{"formula": "BaScB2O6", "sg": "R-3", "case": "uniaxial strain ε = -2% along [1-100]", "xc": "LDA", "calculated band gap [eV]": 0.00}
{"formula": "Rb2CuAgHfTe4", "sg": "C222", "case": "P = 3 GPa", "xc": "HSE06", "calculated band gap [eV]": 1.84}
{"formula": "Ca2MnBr6", "sg": "R-3", "xc": "r2SCAN", "calculated band gap [eV]": 3.42}
{"formula": "In4Al2Sb3As3", "sg": "P-4m2", "case": "+1.2% biaxial strain in the (001) plane", "xc": "LDA", "calculated band gap [eV]": 0.00}
{"formula": "dry ice (CO2)", "xc": "PBEsol+D3(BJ)", "calculated band gap [eV]": 6.79}
{"formula": "Mn2CrTiS6", "sg": "R3", "xc": "PBEsol+DMFT", "remark": "not the ground state", "calculated band gap [eV]": 0.00}
{"formula": "Ge4Se3Te", "sg": "Pm", "case": "ε = +1.6% along [010], all other strain components zero", "xc": "GW (G0W0@r2SCAN)", "calculated band gap [eV]": 1.21}
{"formula": "ZrTiSe2H2Br2", "sg": "R3m", "case": "-2.25% biaxial strain in the (0001) plane", "xc": "r2SCAN+D3(BJ)", "calculated band gap [eV]": 1.42}
{"formula": "BeZn3Te4", "sg": "I-42m", "xc": "r2SCAN0", "calculated band gap [eV]": 3.61}
{"formula": "Sn2SiGe2", "sg": "R3m", "xc": "HSE06", "remark": "doubtful", "calculated band gap [eV]": 0.32}
{"formula": "double perovskite Pb2FeMoO6", "xc": "PBEsol", "calculated band gap [eV]": 0.00}
{"formula": "PbSi5", "sg": "Fmm2", "case": "uniaxial strain ε = -2% along [100]", "xc": "PBEsol", "calculated band gap [eV]": 0.00}
{"formula": "Ba3SiSe", "sg": "Imma", "xc": "HSE06", "calculated band gap [eV]": 0.56}
{"formula": "C20H12Cl2N4O4", "sg": "Cc", "xc": "HSE06+D3(BJ)", "remark": "doubtful: the cell isn't fully relaxed", "calculated band gap [eV]": 2.42}
{"formula": "InGa7Te3Se5", "sg": "P3m1", "case": "(0001) biaxial strain, ε∥ = +3%, ε⊥ = 0", "xc": "mTASK", "calculated band gap [eV]": 1.18}
{"formula": "Ba2CuO2F2", "sg": "I4/mmm", "case": "P = 4 GPa", "xc": "r2SCAN", "calculated band gap [eV]": 0.00}
{"formula": "Ga2SeS", "sg": "Cm", "case": "uniaxial strain ε = -3% along [100]", "xc": "LDA", "calculated band gap [eV]": 1.03}
{"formula": "WHfS4", "sg": "P-6m2", "case": "using the WMoS4 cell parameters", "xc": "r2SCAN+D3(BJ)", "calculated band gap [eV]": 0.00}
{"formula": "Ga7P2N4Sb", "sg": "R3m", "xc": "HSE12s", "calculated band gap [eV]": 0.00}
{"formula": "Cu6AlGe", "sg": "P4/mmm", "xc": "HSE06", "calculated band gap [eV]": 0.00}
{"formula": "Hf3RhNi2Al3", "sg": "P-62m", "xc": "rev-vdW-DF2", "calculated band gap [eV]": 0.00}
{"formula": "In4Al2P5As", "sg": "P3m1", "case": "using the In4Ga2P5As cell parameters", "xc": "HSE06", "calculated band gap [eV]": 1.55}
{"formula": "wurtzite ZnSe", "sg": "P63mc", "case": "uniaxial strain ε = -0.75% along [1-100]", "xc": "HISS", "calculated band gap [eV]": 2.89, "measured": "unstrained ZnSe (wurtzite, P63mc): band gap = 2.8 eV (300 K, direct)"}
{"formula": "Sr2SnBr8", "sg": "C2/m", "xc": "HSE06", "calculated band gap [eV]": 2.02}
{"formula": "CSe2", "sg": "Pbcn", "xc": "HSE06+D3", "calculated band gap [eV]": 3.11}
{"formula": "CaAgTeF", "sg": "P4/nmm", "case": "uniaxial strain ε = +1% along [001]", "xc": "PBEsol", "calculated band gap [eV]": 1.31}
{"formula": "RbLi2BiCl6", "sg": "R-3", "xc": "HSE06", "calculated band gap [eV]": 4.80}
{"formula": "CuCdAlSe3", "sg": "Cm", "xc": "MS2", "calculated band gap [eV]": 0.58}
{"formula": "Ti5In4Ga", "sg": "P4/mmm", "case": "uniaxial strain ε = -1.5% along [110]", "xc": "LDA", "calculated band gap [eV]": 0.00}
{"formula": "Zr4O2SbS", "sg": "P-6m2", "case": "+2.25% shear strain between [0001] and [1-100]", "xc": "v2-sregTM", "calculated band gap [eV]": 0.00}
{"formula": "Na5AuAs2", "sg": "R-3m", "xc": "PBEsol", "calculated band gap [eV]": 0.38}
{"formula": "Al4SiC4", "sg": "P63mc", "case": "(0001) biaxial strain, ε∥ = -3%, ε⊥ = 0", "xc": "HSE06", "calculated band gap [eV]": 1.89, "measured": "unstrained Al4SiC4 (hexagonal wurtzite-type Al4SiC4, P63mc): band gap = 2.5 eV (phase modulated spectroscopic ellipsometry)"}